First-principles data

- In3GaP2Sb2 in C2: HSE06 average volume per atom 28 Å^3/atom
- L10 PtCo in P4/mmm, uniaxial strain ε = -1.2% along [110]: BEEF-vdW average volume per atom 14 Å^3/atom [expt.: unstrained PtCo (P4/mmm): volume 13.34 Å³/atom (diffraction)]
- monoclinic Al$_2$Au$_2$SeS$_3$ in Pm: rVV10 average volume per atom 24 Å^3/atom
- tetragonal NiPd$_2$Sc$_3$ in P4/mmm: OFR2 average volume per atom 17 Å^3/atom